DFT-PBEsol run on Co6TaTi5 (Cmmm), P = 20 GPa finished: N(E) within ~0.4 eV of E_F = 1.095 states/eV per atom, maximum local spin moment = 0.000 Bohr magnetons
MVS run on InKPo (P21/m) finished: electron band mass = 0.20 m_0
DFT-PBEsol run on Al7Co2Ru2 (C2/m) finished: E_f = -0.46 eV/atom
HSE06+D3(BJ) run on S6SnW2 (P3m1), -2% (0001) biaxial strain finished: calculated band-gap energy = 0.45 eV
DFT (r2SCAN) run on Sc2FeCo3 (R-3m), +0.8% biaxial strain in the (0001) plane (remark: doubtful) finished: orbital moment m_orb of the most strongly magnetic element = 0.037 Bohr magnetons, strain energy E_s = 1.220 meV per atom, average in-plane stress (σ_xx + σ_yy)/2 (tensile > 0) = 1.915 GPa
SevenNet-0 (machine-learned potential) run on Al2Co3 (P4/mmm), +1% (001) biaxial strain finished: cell volume per atom = 11.7 Å^3/atom
MEAM (force field) run on CuPd (R-3m), P = 9 GPa finished: cell volume per atom = 12.4 Å^3/atom; vs experimental value: CuPd (Pm-3m) at ambient pressure: volume = 13.34 Å³/atom (diffraction)
MACE-MPA-0 (machine-learned potential) run on Mg2Ni9Sc (R-3m) finished: E_f = -0.25 eV/atom
DFT-PBEsol run on ordered Hf0.75Ti0.25RhSi (Cm) finished: calculated band-gap energy = 0.00 eV
MACE-MPA-0 (machine-learned potential) run on Ni6Ga2Al (C2/m) finished: E_f = -0.33 eV/atom
hybrid DFT (HSE06) run on CuRh8 (I4/mmm), using the Co8Cu cell parameters (remark: doubtful: it relaxed to a cell whose proportions differ from the given one's by over 8%) finished: N(E) within ~0.2 eV of E_F = 1.023 states/eV per atom
GFN1-xTB (tight binding) run on ordered Hf0.5Ti1.5CN (Pmmm) finished: lowest ω_opt(Γ) (< 0 if imaginary) = 122.4 1/cm
DFT (LDA) run on BrCN (Imm2) (remark: without LO-TO splitting) finished: highest phonon wavenumber at q = 0 (without LO–TO splitting) = 2209 1/cm; vs experimental value: BrCN (Pmmn): highest zone-centre phonon = 2190 cm⁻¹ (polycrystal, 78 K, Raman)
DFT (r2SCAN) run on AgAlCuNi (Pmmm), +1% (001) biaxial strain finished: N(E) within ~0.2 eV of E_F = 0.407 states/eV per atom, Fermi velocity averaged over the Fermi surface = 6.148 10⁵ m/s, strain energy E_s = 1.674 meV per atom, average in-plane stress (σ_xx + σ_yy)/2 (tensile > 0) = 2.005 GPa
DFT (r2SCAN) run on Sr2In6Pb (P-3m1) finished: E_f = -0.39 eV/atom
DFT-PBEsol run on CuPdAu7 (P-31m) (remark: doubtful) finished: energy difference ΔE with respect to the P312 ordered configuration = 7.094 meV per atom
DFT (r2SCAN) run on strontium oxide (P63/mmc) finished: electron band mass = 0.72 m_0; vs experimental value: SrO (Fm-3m): electron mass = 0.77 m_e (polaron, Hall mobility)
PET-OMat-S (machine-learned potential) run on In2B2Al3As7 (R3m), -2% biaxial strain in the (0001) plane finished: cell volume per atom = 21.8 Å^3/atom
PET-MAD-S 1.6+D3(BJ) (machine-learned potential) run on MgZn3SeTe3 (R3m), on the lattice of MgCd3SeTe3 finished: elastic stiffness coefficient c44 = 16.36 GPa, Voigt-Reuss-Hill Poisson ratio ν_VRH = 0.173, speed of sound (longitudinal, polycrystalline) = 3.330 km s⁻¹, polycrystalline transverse sound velocity = 2.095 km s⁻¹, Debye temperature from elastic constants = 215.4 K
DFT-PBEsol run on AsAuC2Ti4 (P-6m2) finished: E_f = -0.83 eV/atom
HSE06+D3(BJ) run on C3H3IN2O3 (P21/m), P = 3 GPa finished: calculated band-gap energy = 3.47 eV
DFT-PBEsol run on ordered NaSi0.75Ge0.25 (Pmm2), using the Na4Ga3Ge cell parameters finished: mean nearest-neighbor separation = 2.795 Å, average distance from the Si site to its 2 nearest neighbors = 2.497 Å
optB86b-vdW run on FeGe3Ir4La2 (P-4m2) (remark: not the ground state) finished: N(E) within ~0.2 eV of E_F = 0.592 states/eV per atom, spin polarization P close to the Fermi level = -15.23 %, maximum local spin moment = 2.438 Bohr magnetons
MACE-MPA-0 (machine-learned potential) run on AgCu5P (P4/mmm) finished: E_f = 0.03 eV/atom